First-principles data

r2SCAN gives the (111) face-centered cubic Co surface a work function Φ of 5.10 eV. In experiments on Co (fcc, Fm-3m), the work function is 5 eV.

PBEsol gives Ti2Hf in P6/mmm, no. 191 a total magnetic moment per atom of 0.00 μB per atom.

r2SCAN predicts that Ni5Si3 in P63/mcm, no. 193 has a bulk modulus of 188 GPa.

r2SCAN gives the (110) rutile TiO2 surface in P42/mnm, no. 136 an ionization potential (IP) of 7.61 eV. In the lab, it shows an ionisation energy of 8.2 eV ((110) face).

r2SCAN predicts that the (100) G-phase Ni16Sc6Ge7 surface has a specific surface energy of 1.86 J/m².

r2SCAN predicts that Cu5La2Ge3 in Ibam, no. 72 has an average volume per atom of 17.8 Å^3/atom.

r2SCAN gives the (10-11) Fe3Ge2 surface in R-3m, no. 166 a work function Φ of 4.63 eV.

r2SCAN predicts that HfNi2 in I4/mmm has an average volume per atom of 13.8 Å^3/atom. Experiment gives HfNi2 (Fd-3m) a volume of 13.72 Å³/atom (diffraction).

HSE06 gives C6N4 in P42/mnm a calculated energy band gap of 3.93 eV.

HSEsol gives ZnCd2Hg2Se5 in C2, no. 5 a calculated minimum direct energy gap of 0.84 eV, a calculated band gap with SOC of 0.72 eV, a ρ of 6.72 g/cm^3 and a formation energy ΔEcp relative to the most competing phases of 6 meV atom⁻¹.

r2SCAN gives Mo5Nb7 in Cmmm, no. 65 a total magnetic moment per atom of 0.00 μB per atom.

r2SCAN predicts that the (411) α-Ta5Si3 surface has a work function Φ of 4.13 eV.

r2SCAN gives Cu2LuO4 in I41/a, no. 88 a largest atom-resolved magnetic moment of 0.57 μB and a saturation magnetic polarisation Js of 0.00 T.

r2SCAN gives Bi2AuTb in P4/nmm, no. 129 (remark: 4f moments left out) a total magnetic moment per atom of 0.00 μB per atom.

r2SCAN predicts that ZnH3CPO4 in R-3, no. 148 has a formation energy per atom of -1.30 eV/atom.

r2SCAN predicts that Sr2CoO4 in I4/mmm has a C* (CIE L*C*h) of 12, a CIELAB lightness of 61, an a* of -1, a b* (yellowness/blueness) of 12, a smallest principal value of ħω_p of 0.42 eV and a ratio of the second-largest to the largest principal plasma energy of 0.97.

r2SCAN predicts that BiLi3O4 in Pmn21, no. 31 has a total magnetic moment per atom of 0.00 μB per atom.

r2SCAN gives the (001) surface of BaLaMgRuO6 in I-4 (remark: may be polar) a specific surface energy of 1.32 J/m².

HSE06 predicts that hexagonal perovskite Nb4Ba5O15 (temperature: 300) has a lattice part of the thermal conductivity parallel to c at 300 K (Boltzmann transport theory, HSE06 hybrid DFT) of 1.55 W/mK.

r2SCAN predicts that Pt4Pr3 in R-3, no. 148 has a modulus of rigidity of 28 GPa and a Young modulus of 77 GPa.

r2SCAN gives Ir3Fe5 in Cmmm, no. 65 a bulk modulus of 236 GPa.

r2SCAN predicts that FeMn4Ge3 in P-31m, no. 162 has a width of the photon-energy interval showing hyperbolic behaviour of 0.00 eV, a C* (CIE L*C*h) of 4, a CIELAB lightness of 78, an a* of 1, a b* (yellowness/blueness) of 4 and a smallest principal value of ħω_p of 2.74 eV.

PBEsol predicts that the (041) In2CuCa surface in Cmcm, no. 63 has a work function Φ of 3.63 eV.

PBEsol gives alpha2-AlTi3 an Allen–Dynes logarithmic average frequency of 21.9 meV and a product λ⟨ω²⟩ of EPC constant and mean square phonon frequency of 124 meV².